First-principles data

According to Boltzmann equation in r²SCAN, Be2GeO4 [I-4, No. 82] (temperature: 300) has an isotropic average of the lattice thermal conductivity tensor at 300 K (Boltzmann transport, r2SCAN meta-GGA) of 56.54 W/(m·K), a lowest principal lattice thermal conductivity at 300 K from the phonon Boltzmann equation with r2SCAN force constants of 51.86 W/(m·K), a κL anisotropy (max/min) at 300 K from the r²SCAN phonon BTE of 1.14, a r2SCAN BTE mode-averaged phonon linewidth normalized by frequency at 300 K of 0.40 % and a relative coherence contribution to the lattice thermal conductivity at 300 K (BTE, r2SCAN) of 0.00 %.
According to Boltzmann equation in r²SCAN, trirutile-type Al2TeO6 (temperature: 300, grain: 20) has an isotropic average of the lattice thermal conductivity tensor at 300 K (Boltzmann transport, r2SCAN meta-GGA) of 32.61 W/(m·K), a lowest principal lattice thermal conductivity at 300 K from the phonon Boltzmann equation with r2SCAN force constants of 31.06 W/(m·K), a κL anisotropy (max/min) at 300 K from the r²SCAN phonon BTE of 1.15, a r2SCAN BTE mode-averaged phonon linewidth normalized by frequency at 300 K of 0.61 %, a relative coherence contribution to the lattice thermal conductivity at 300 K (BTE, r2SCAN) of 1.25 % and a r2SCAN orientationally averaged lattice thermal conductivity κ_lat for 20 nm grains at 300 K of 9 W/(m·K).
According to Boltzmann equation in r²SCAN, MgBe3O4 [P-43m, No. 215] (temperature: 300, grain: 20) has an isotropic average of the lattice thermal conductivity tensor at 300 K (Boltzmann transport, r2SCAN meta-GGA) of 48.37 W/(m·K), a lowest principal lattice thermal conductivity at 300 K from the phonon Boltzmann equation with r2SCAN force constants of 48.37 W/(m·K), a κL anisotropy (max/min) at 300 K from the r²SCAN phonon BTE of 1.00, a r2SCAN BTE mode-averaged phonon linewidth normalized by frequency at 300 K of 0.69 %, a relative coherence contribution to the lattice thermal conductivity at 300 K (BTE, r2SCAN) of 1.05 % and a r2SCAN orientationally averaged lattice thermal conductivity κ_lat for 20 nm grains at 300 K of 15.2 W/(m·K).
At the Boltzmann equation in r²SCAN level, SnSi [F-43m] (temperature: 300) shows an isotropic average of the lattice thermal conductivity tensor at 300 K (Boltzmann transport, r2SCAN meta-GGA) of 81.52 W/(m·K), a lowest principal lattice thermal conductivity at 300 K from the phonon Boltzmann equation with r2SCAN force constants of 81.52 W/(m·K), a κL anisotropy (max/min) at 300 K from the r²SCAN phonon BTE of 1.00, a r2SCAN BTE mode-averaged phonon linewidth normalized by frequency at 300 K of 0.13 % and a relative coherence contribution to the lattice thermal conductivity at 300 K (BTE, r2SCAN) of 0.31 %.
At the Boltzmann equation in r²SCAN level, Be6SiO8 [I-42m] (temperature: 300) shows an isotropic average of the lattice thermal conductivity tensor at 300 K (Boltzmann transport, r2SCAN meta-GGA) of 100.54 W/(m·K), a minimum over directions of the r2SCAN lattice thermal conductivity (LTC) at 300 K of 95.7 W/(m·K), a κL anisotropy (max/min) at 300 K from the r²SCAN phonon BTE of 1.08, a r2SCAN BTE mode-averaged phonon linewidth normalized by frequency at 300 K of 0.25 % and a relative coherence contribution to the lattice thermal conductivity at 300 K (BTE, r2SCAN) of 0.61 %.
At the Boltzmann equation in r²SCAN level, TmHO [Pnma, No. 62] (temperature: 300) shows an isotropic average of the lattice thermal conductivity tensor at 300 K (Boltzmann transport, r2SCAN meta-GGA) of 16.41 W/(m·K), a minimum over directions of the r2SCAN lattice thermal conductivity (LTC) at 300 K of 14.7 W/(m·K), a κL anisotropy (max/min) at 300 K from the r²SCAN phonon BTE of 1.19, a r2SCAN BTE mode-averaged phonon linewidth normalized by frequency at 300 K of 1.49 % and a relative coherence contribution to the lattice thermal conductivity at 300 K (BTE, r2SCAN) of 1.12 %.
At the Boltzmann equation in r²SCAN level, LiAg3In4Te8 [P-4, No. 81] (temperature: 300) shows an isotropic average of the lattice thermal conductivity tensor at 300 K (Boltzmann transport, r2SCAN meta-GGA) of 1.72 W/(m·K), a lowest principal lattice thermal conductivity at 300 K from the phonon Boltzmann equation with r2SCAN force constants of 1.60 W/(m·K), a κL anisotropy (max/min) at 300 K from the r²SCAN phonon BTE of 1.11 and a r2SCAN average phonon linewidth-to-frequency ratio at 300 K of 3.6 %.
At the Boltzmann equation in r²SCAN+rVV10 level, AgInTe2 [I-42d, No. 122] (temperature: 300) shows an isotropic average of the lattice thermal conductivity tensor at 300 K (Boltzmann transport, r2SCAN meta-GGA) of 1.60 W/(m·K), a lowest principal lattice thermal conductivity at 300 K from the phonon Boltzmann equation with r2SCAN force constants of 1.55 W/(m·K), a κL anisotropy (max/min) at 300 K from the r²SCAN phonon BTE of 1.08, a r2SCAN BTE mode-averaged phonon linewidth normalized by frequency at 300 K of 5.00 % and a relative coherence contribution to the lattice thermal conductivity at 300 K (BTE, r2SCAN) of 6.00 %. In experiments on AgInTe2 (I-42d), the thermal conductivity is 1.57 W/(m K) (polycrystal, 295 K, less the electrons' part, laser flash).
According to Boltzmann equation in r²SCAN+rVV10, Se5S [C2/c] (temperature: 300) has an isotropic average of the lattice thermal conductivity tensor at 300 K (Boltzmann transport, r2SCAN meta-GGA) of 0.81 W/(m·K), a lowest principal lattice thermal conductivity at 300 K from the phonon Boltzmann equation with r2SCAN force constants of 0.38 W/(m·K), a κL anisotropy (max/min) at 300 K from the r²SCAN phonon BTE of 4.31, a r2SCAN BTE mode-averaged phonon linewidth normalized by frequency at 300 K of 4.80 % and a relative coherence contribution to the lattice thermal conductivity at 300 K (BTE, r2SCAN) of 17.81 %.
At the Boltzmann equation in r²SCAN level, Zn2GeO4 [R-3, No. 148] (temperature: 300) shows an isotropic average of the lattice thermal conductivity tensor at 300 K (Boltzmann transport, r2SCAN meta-GGA) of 4.69 W/(m·K), a lowest principal lattice thermal conductivity at 300 K from the phonon Boltzmann equation with r2SCAN force constants of 3.56 W/(m·K), a κL anisotropy (max/min) at 300 K from the r²SCAN phonon BTE of 1.96 and a r2SCAN average phonon linewidth-to-frequency ratio at 300 K of 1.7 %.
According to Boltzmann equation in r²SCAN+rVV10, Cd2AuGaTe4 [I-42m, No. 121] (temperature: 300) has an isotropic average of the lattice thermal conductivity tensor at 300 K (Boltzmann transport, r2SCAN meta-GGA) of 0.62 W/(m·K), a lowest principal lattice thermal conductivity at 300 K from the phonon Boltzmann equation with r2SCAN force constants of 0.57 W/(m·K), a κL anisotropy (max/min) at 300 K from the r²SCAN phonon BTE of 1.13, a r2SCAN BTE mode-averaged phonon linewidth normalized by frequency at 300 K of 6.85 % and a relative coherence contribution to the lattice thermal conductivity at 300 K (BTE, r2SCAN) of 17.90 %.
According to Boltzmann equation in r²SCAN, spinel MgCr2O4 (temperature: 300) (remark: without scattering by spins) has an isotropic average of the lattice thermal conductivity tensor at 300 K (Boltzmann transport, r2SCAN meta-GGA) of 54.88 W/(m·K), a lowest principal lattice thermal conductivity at 300 K from the phonon Boltzmann equation with r2SCAN force constants of 54.88 W/(m·K) and a κL anisotropy (max/min) at 300 K from the r²SCAN phonon BTE of 1.00.
At the Boltzmann equation in r²SCAN+rVV10 level, CdSbAs [I212121] (temperature: 300) shows an isotropic average of the lattice thermal conductivity tensor at 300 K (Boltzmann transport, r2SCAN meta-GGA) of 2.60 W/(m·K), a lowest principal lattice thermal conductivity at 300 K from the phonon Boltzmann equation with r2SCAN force constants of 1.89 W/(m·K), a κL anisotropy (max/min) at 300 K from the r²SCAN phonon BTE of 1.83, a r2SCAN BTE mode-averaged phonon linewidth normalized by frequency at 300 K of 2.58 % and a relative coherence contribution to the lattice thermal conductivity at 300 K (BTE, r2SCAN) of 3.20 %.
According to Boltzmann equation in r²SCAN, ordered Ga0.2Al0.8N [I-4m2, No. 119] (temperature: 300, grain: 20) has an isotropic average of the lattice thermal conductivity tensor at 300 K (Boltzmann transport, r2SCAN meta-GGA) of 123.19 W/(m·K), a lowest principal lattice thermal conductivity at 300 K from the phonon Boltzmann equation with r2SCAN force constants of 63.61 W/(m·K), a κL anisotropy (max/min) at 300 K from the r²SCAN phonon BTE of 2.40, a r2SCAN BTE mode-averaged phonon linewidth normalized by frequency at 300 K of 0.20 %, a relative coherence contribution to the lattice thermal conductivity at 300 K (BTE, r2SCAN) of 0.00 % and a r2SCAN orientationally averaged lattice thermal conductivity κ_lat for 20 nm grains at 300 K of 19.9 W/(m·K).
At the Boltzmann equation in r²SCAN level, AuAlO2 [R-3m, No. 166] (temperature: 300) shows an isotropic average of the lattice thermal conductivity tensor at 300 K (Boltzmann transport, r2SCAN meta-GGA) of 38.26 W/(m·K), a lowest principal lattice thermal conductivity at 300 K from the phonon Boltzmann equation with r2SCAN force constants of 34.83 W/(m·K), a κL anisotropy (max/min) at 300 K from the r²SCAN phonon BTE of 1.15, a r2SCAN BTE mode-averaged phonon linewidth normalized by frequency at 300 K of 0.80 % and a relative coherence contribution to the lattice thermal conductivity at 300 K (BTE, r2SCAN) of 0.39 %.
At the Boltzmann equation in r²SCAN+rVV10 level, perovskite BaHfS3 (temperature: 300) shows an isotropic average of the lattice thermal conductivity tensor at 300 K (Boltzmann transport, r2SCAN meta-GGA) of 1.88 W/(m·K), a lowest principal lattice thermal conductivity at 300 K from the phonon Boltzmann equation with r2SCAN force constants of 1.73 W/(m·K), a κL anisotropy (max/min) at 300 K from the r²SCAN phonon BTE of 1.15, a r2SCAN BTE mode-averaged phonon linewidth normalized by frequency at 300 K of 3.65 % and a relative coherence contribution to the lattice thermal conductivity at 300 K (BTE, r2SCAN) of 17.12 %.
At the Boltzmann equation in r²SCAN level, AgCu2TaSe4 [P-42m, No. 111] (temperature: 300) shows an isotropic average of the lattice thermal conductivity tensor at 300 K (Boltzmann transport, r2SCAN meta-GGA) of 3.77 W/(m·K), a lowest principal lattice thermal conductivity at 300 K from the phonon Boltzmann equation with r2SCAN force constants of 2.81 W/(m·K), a κL anisotropy (max/min) at 300 K from the r²SCAN phonon BTE of 1.51, a r2SCAN BTE mode-averaged phonon linewidth normalized by frequency at 300 K of 1.92 % and a relative coherence contribution to the lattice thermal conductivity at 300 K (BTE, r2SCAN) of 1.38 %.
At the Boltzmann equation in r²SCAN level, BeW6O12 [R3, No. 146] (temperature: 300) shows an isotropic average of the lattice thermal conductivity tensor at 300 K (Boltzmann transport, r2SCAN meta-GGA) of 17.72 W/(m·K), a lowest principal lattice thermal conductivity at 300 K from the phonon Boltzmann equation with r2SCAN force constants of 16.85 W/(m·K), a κL anisotropy (max/min) at 300 K from the r²SCAN phonon BTE of 1.15, a r2SCAN BTE mode-averaged phonon linewidth normalized by frequency at 300 K of 0.92 % and a relative coherence contribution to the lattice thermal conductivity at 300 K (BTE, r2SCAN) of 0.96 %.
At the Boltzmann equation in r²SCAN+rVV10 level, AuSi2P3 [Cc] (temperature: 300) shows an isotropic average of the lattice thermal conductivity tensor at 300 K (Boltzmann transport, r2SCAN meta-GGA) of 7.01 W/(m·K), a lowest principal lattice thermal conductivity at 300 K from the phonon Boltzmann equation with r2SCAN force constants of 6.13 W/(m·K), a κL anisotropy (max/min) at 300 K from the r²SCAN phonon BTE of 1.27, a r2SCAN BTE mode-averaged phonon linewidth normalized by frequency at 300 K of 1.09 % and a relative coherence contribution to the lattice thermal conductivity at 300 K (BTE, r2SCAN) of 1.90 %.
At the Boltzmann equation in r²SCAN level, CaLa2Th(BO3)4 [P-1, No. 2] (temperature: 300) shows an isotropic average of the lattice thermal conductivity tensor at 300 K (Boltzmann transport, r2SCAN meta-GGA) of 1.74 W/(m·K), a lowest principal lattice thermal conductivity at 300 K from the phonon Boltzmann equation with r2SCAN force constants of 1.56 W/(m·K), a κL anisotropy (max/min) at 300 K from the r²SCAN phonon BTE of 1.20, a r2SCAN average phonon linewidth-to-frequency ratio at 300 K of 3.6 % and a relative coherence contribution to the lattice thermal conductivity at 300 K (BTE, r2SCAN) of 28.56 %.
At the Boltzmann equation in r²SCAN level, Li2CuVS4 [P222, No. 16] (temperature: 300) shows an isotropic average of the lattice thermal conductivity tensor at 300 K (Boltzmann transport, r2SCAN meta-GGA) of 4.89 W/(m·K), a minimum over directions of the r2SCAN lattice thermal conductivity (LTC) at 300 K of 1.64 W/(m·K), a κL,max/κL,min (r2SCAN, 300 K) of 6.7, a r2SCAN average phonon linewidth-to-frequency ratio at 300 K of 3.3 % and a relative coherence contribution to the lattice thermal conductivity at 300 K (BTE, r2SCAN) of 2.76 %.
According to Boltzmann equation in r²SCAN, BeAl2SiO6 [P42/nmc, No. 137] (temperature: 300) has an isotropic average of the lattice thermal conductivity tensor at 300 K (Boltzmann transport, r2SCAN meta-GGA) of 38.59 W/(m·K), a minimum over directions of the r2SCAN lattice thermal conductivity (LTC) at 300 K of 25.2 W/(m·K), a κL anisotropy (max/min) at 300 K from the r²SCAN phonon BTE of 1.79, a r2SCAN BTE mode-averaged phonon linewidth normalized by frequency at 300 K of 0.47 % and a relative coherence contribution to the lattice thermal conductivity at 300 K (BTE, r2SCAN) of 2.68 %.
According to Boltzmann equation in r²SCAN, BeSiO3 [Cc, No. 9] (temperature: 300) has an isotropic average of the lattice thermal conductivity tensor at 300 K (Boltzmann transport, r2SCAN meta-GGA) of 27.81 W/(m·K), a minimum over directions of the r2SCAN lattice thermal conductivity (LTC) at 300 K of 24.1 W/(m·K), a κL anisotropy (max/min) at 300 K from the r²SCAN phonon BTE of 1.41, a r2SCAN BTE mode-averaged phonon linewidth normalized by frequency at 300 K of 0.87 % and a relative coherence contribution to the lattice thermal conductivity at 300 K (BTE, r2SCAN) of 0.86 %.
According to Boltzmann equation in r²SCAN, Zn2BiSb3 [P41, No. 76] (temperature: 300) has an isotropic average of the lattice thermal conductivity tensor at 300 K (Boltzmann transport, r2SCAN meta-GGA) of 4.36 W/(m·K), a lowest principal lattice thermal conductivity at 300 K from the phonon Boltzmann equation with r2SCAN force constants of 3.59 W/(m·K), a κL anisotropy (max/min) at 300 K from the r²SCAN phonon BTE of 1.32, a r2SCAN BTE mode-averaged phonon linewidth normalized by frequency at 300 K of 1.13 % and a relative coherence contribution to the lattice thermal conductivity at 300 K (BTE, r2SCAN) of 1.61 %.